## HfSnO4 (P-4m2)
HSE06@PBE results
calculated smallest valence-to-conduction band gap at the same k-point: 3.400 eV

## Cs6OCl4 (R-3c), +1.6% uniaxial strain along [11-20]
DFT-PBEsol results
calculated smallest valence-to-conduction band gap at the same k-point: 2.239 eV

## Sn2S3Se (#26), -2% uniaxial strain along [010]
HSE06@PBE results
calculated smallest valence-to-conduction band gap at the same k-point: 1.472 eV

## YAl3N4 (#12), on the lattice of YSc3N4
DFT-PBEsol results
calculated smallest valence-to-conduction band gap at the same k-point: 1.244 eV

## Hf3ZrO8 (#38)
PW91 results
calculated smallest valence-to-conduction band gap at the same k-point: 4.529 eV

## ZnSn3O4 (#99)
rVV10 results
calculated smallest valence-to-conduction band gap at the same k-point: 1.629 eV

## Ba2ZnTeO6 (#225)
DFT-PBEsol results
remark: doubtful
calculated smallest valence-to-conduction band gap at the same k-point: 0.675 eV

## Al3AsSb2 (P3m1)
DFT-PBE results
calculated smallest valence-to-conduction band gap at the same k-point: 0.411 eV

## Cs4BiNbCl12 (R-3m)
DFT-PBEsol results
calculated smallest valence-to-conduction band gap at the same k-point: 0.672 eV

## lonsdaleite germanium, -3% biaxial strain in the (0001) plane, other dimensions held
DFT-HSE06 results
calculated smallest valence-to-conduction band gap at the same k-point: 0.409 eV

## In3GaN4 (#7)
DFT (LDA) results
remark: doubtful: the gap is so narrow that the bands may be crossed or inverted
calculated smallest valence-to-conduction band gap at the same k-point: 0.128 eV

## Al2PAs (#160), +3.6% biaxial strain in the (0001) plane
GW (G0W0 from PBE) results
calculated smallest valence-to-conduction band gap at the same k-point: 2.300 eV

## strontium hafnate (SrHfO3) (#127)
HSE06@PBE results
calculated smallest valence-to-conduction band gap at the same k-point: 5.729 eV
measured: SrHfO3 (Pnma): band gap 6.1 eV (film, spectroscopic ellipsometry)

## ZrTiSnS6, free-standing 2D crystal
r²SCAN+rVV10 results
calculated smallest valence-to-conduction band gap at the same k-point: 1.198 eV

## hexagonal La2O3 (P-3m1), -2.4% biaxial strain in the (0001) plane
PBE+D3(BJ) results
calculated smallest valence-to-conduction band gap at the same k-point: 3.961 eV
measured: La2O3 (C-form, Ia-3): optical gap 5.6 eV (film, onset of strong absorption, UV absorption edge)

## β-silicon nitride, +1% biaxial strain in the (10-10) plane
PBE+D3(BJ) results
calculated smallest valence-to-conduction band gap at the same k-point: 4.230 eV
measured: unstrained Si3N4 (c (cubic), Fd-3m): band gap 4.8 eV

## cubic barium stannate (#221), +1.5% uniaxial strain along [110], other dimensions held
PBE+rVV10L results
calculated smallest valence-to-conduction band gap at the same k-point: 0.765 eV
measured: unstrained BaSnO3 (Pm-3m): smallest direct gap 3.5 eV (single crystal, onset of direct absorption, approximate, ellipsometry)

## Hg2GeSe4 (I-4), +0.5% biaxial strain in the (100) plane
HSE06@PBE results
calculated smallest valence-to-conduction band gap at the same k-point: 1.160 eV
measured: unstrained Hg2GeSe4 (I-4): band gap 1.17 eV (powder, UV-vis diffuse reflectance)

## CsAgF2 (#166)
HSE06@PBE results
calculated smallest valence-to-conduction band gap at the same k-point: 3.936 eV

## Sc5In2N7 (#12), +1.6% biaxial strain in the (010) plane, other dimensions held
DFT-PBEsol results
calculated smallest valence-to-conduction band gap at the same k-point: 0.857 eV

## KLiSe (#129), -0.8% uniaxial strain along [100]
DFT-PBEsol results
calculated smallest valence-to-conduction band gap at the same k-point: 2.597 eV

## sphalerite zinc telluride, +2% biaxial strain in the (111) plane
GW (G0W0 from PBE) results
calculated smallest valence-to-conduction band gap at the same k-point: 1.668 eV
measured: unstrained ZnTe (F-43m): band gap 2.39 eV (2 K)

## Sc3InO6 (#146)
DFT-PBE results
calculated smallest valence-to-conduction band gap at the same k-point: 3.829 eV

## WMoSSe3 (#8)
DFT-HSE06 results
calculated smallest valence-to-conduction band gap at the same k-point: 1.657 eV